r2SCAN gives WTaCN (space group Pm, No. 6) (+4.5% equibiaxial strain in (001)) a maximum distance from W to its first-shell neighbors of 2.300 angstrom and an ε_zz (z normal to the (001) plane) of -2.089 %.

rev-vdW-DF2 predicts that Pb2TiNbO6 (space group Pmm2) has a ρ_calc of 8.386 g cm⁻³, an average distance from each atom to its closest neighbor of 2.117 angstrom, a lattice parameter along the a axis of 4.013 angstrom, a unit-cell parameter b of 8.023 angstrom, a cell parameter along the c axis of 4.005 angstrom and a mean bond length between the Ti site and its 5 nearest neighbours of 1.994 angstrom.

PET-OMAD-S (machine-learned potential) gives MgCu2S2 (space group P-4m2) a volume per atom of 16.7 A^3/atom.

PBE+U predicts that Cs2Ni3SnF12 (space group R-3m, No. 166) has a volume per atom of 16.8 A^3/atom.

SevenNet-l3i5 (machine-learned potential) predicts that ScAl3B2N6 (space group P3m1, No. 156) (under an applied pressure of 4 GPa) has a volume per atom of 9.5 A^3/atom.

r2SCAN predicts that CoMoO3F2 (space group Cmcm, No. 63) has a highest spin moment of any atom of 2.760 μ_B.

MACE-MPA-0+D3(BJ) (machine-learned potential) gives InVO4 (space group Cmmm, No. 65) a volume per atom of 11.5 A^3/atom. When InVO4 (Cmcm) is measured, the volume is 13.53 Å³/atom (diffraction).

GW (G0W0@PBE) gives ScBiGa2O6 (space group R3, No. 146) (constrained to the YBiGa2O6 lattice) a calculated band-gap energy of 3.75 eV.

PBEsol gives Ag4Sn (space group Ccce, No. 68) a volume per atom of 19.7 A^3/atom.

revPBE predicts that rock-salt LaS (space group Fm-3m) has a density of electronic states g(E) within roughly 0.2 eV on either side of the Fermi level of 0.472 states/eV per atom and a Fermi-surface average of v_F of 8.503 10⁵ m/s.

LDA gives ZrTiN2O (space group Cc, No. 9) (-3% biaxial strain parallel to (001), zero out-of-plane strain) a calculated band-gap energy of 1.55 eV.

PBE predicts that Ba2BiTaO6 (space group I4/m, No. 87) (constrained to the Sr2BiTaO6 lattice) has a directionally averaged hole effective mass (harmonic mean) of 0.399 mₑ.

SCAN gives W5Ge3Si7 (space group Fmm2, No. 42) (+2.25% equibiaxial strain in (001)) a density of electronic states g(E) within roughly 0.4 eV on either side of the Fermi level of 0.135 states/eV per atom.

rev-vdW-DF2 gives ScGe2InTe5 (space group P3m1) a lattice parameter along the a axis of 4.211 angstrom, a cell parameter along the c axis of 17.00 angstrom, a ρ_calc of 5.998 g cm⁻³ and an average distance from each atom to its closest neighbor of 2.914 angstrom.

PET-OMat-S (machine-learned potential) predicts that MoWO6 (space group P4mm, No. 99) (-3.6% strain along [110], no Poisson relaxation) has a strain energy per atom of 31.18 meV/atom and a uniaxial tensile stress (negative in compression) of -19.99 GPa.

HSE06@PBE predicts that W4S3Se5 (space group P3m1, No. 156) (-1.5% equibiaxial strain in (0001)) has a calculated band-gap energy of 1.17 eV.